We ran TASK on Fe3Al (Fm-3m) and found that its density of states within about 0.4 eV of the Fermi level is 0.677 states/eV per atom, its spin polarisation near the Fermi level is -57.20 % and its largest spin moment on one atom is 2.608 μB. In experiments on it, the ordered moment is 2.14 μB (ordered bcc, for Fe, Fe site with eight Fe neighbours). When Sc2HfTl (P4/mmm) is calculated with hybrid DFT (HSE06), the density of states within about 0.4 eV of the Fermi level is 0.775 states/eV per atom and the highest zone-centre vibration of the computed cell is 199.2 cm⁻¹. We ran DFT (PBEsol) on Zr₂WSiGe (Pmc2₁) (2 + 2 superlattice) and found that its density of states within about 0.4 eV of the Fermi level is 0.363 states/eV per atom. We ran WC on tetragonal GeP and found that its density of states within about 0.4 eV of the Fermi level is 0.216 states/eV per atom. When NbVReMoB₄ (Cm) (1 + 1 superlattice) is calculated with r2SCAN-L, the density of states within about 0.4 eV of the Fermi level is 0.447 states/eV per atom. We ran DFT (LDA) on L12 FePt3 (Pm-3m) (remark: not the ground state) and found that its density of states within about 0.4 eV of the Fermi level is 1.133 states/eV per atom, its spin polarisation near the Fermi level is -38.39 %, its largest spin moment on one atom is 2.955 μB, its magnetocrystalline anisotropy (positive for an easy axis) is 0.000 meV/atom, its magnetocrystalline anisotropy per volume (positive for an easy axis) is 0.000 MJ/m³ and its orbital moment of the most magnetic element is 0.113 μB. Experiment gives it an ordered moment of 3.3 μB (for Fe, neutron diffraction). Experiment gives FePt3 (chemically disordered, Fm-3m) a magnetic anisotropy constant of 0.006 MJ/m³ (film, uniaxial Ku, disordered by ion irradiation). When Y₃CdN (P4/mmm) is calculated with DFT (PBEsol), the density of states within about 0.4 eV of the Fermi level is 0.956 states/eV per atom. When Hf₄ZnSn (P4/mmm) (1 + 1 superlattice) is calculated with vdW-DF3-opt1, the density of states within about 0.4 eV of the Fermi level is 0.672 states/eV per atom. When Ta4ReWMnCr (Pmm2) (1 + 1 superlattice) is calculated with DFT (LDA), the density of states within about 0.4 eV of the Fermi level is 0.606 states/eV per atom. When HfTiCo₂Pd₂In₂ (P4mm) (1 + 1 superlattice) is calculated with DFT (r2SCAN), the density of states within about 0.4 eV of the Fermi level is 0.521 states/eV per atom, the spin polarisation near the Fermi level is 3.63 % and the largest spin moment on one atom is 1.260 μB. When WCr2 (Fd-3m) is calculated with SCAN, the density of states within about 0.4 eV of the Fermi level is 1.185 states/eV per atom. When 3R-TaS₂ is calculated with r2SCAN+D3(BJ), the density of states within about 0.4 eV of the Fermi level is 0.611 states/eV per atom. When Pt2Pd2SiGe (P4mm) (1 + 1 superlattice) is calculated with SCAN, the density of states within about 0.4 eV of the Fermi level is 0.207 states/eV per atom. When MoWIrPt₅ (Cm) (2 + 2 superlattice) is calculated with DFT (LDA), the density of states within about 0.4 eV of the Fermi level is 0.815 states/eV per atom. When AlB2-type NbB₂ is calculated with DFT (PBEsol), the density of states within about 0.4 eV of the Fermi level is 0.336 states/eV per atom, the shear modulus (Hill average) is 216.8 GPa, the Young's modulus (Hill average) is 524.9 GPa, the elastic constant C11 is 615.4 GPa, the elastic constant C12 is 124.6 GPa and the elastic constant C13 is 196.6 GPa. As measured, it has a Young's modulus of 637 GPa (ε, AlB2 type). We ran DFT (PBEsol) on AgHgAlGaO₄ (P3m1) (1 + 1 superlattice) and found that its density of states within about 0.4 eV of the Fermi level is 0.299 states/eV per atom.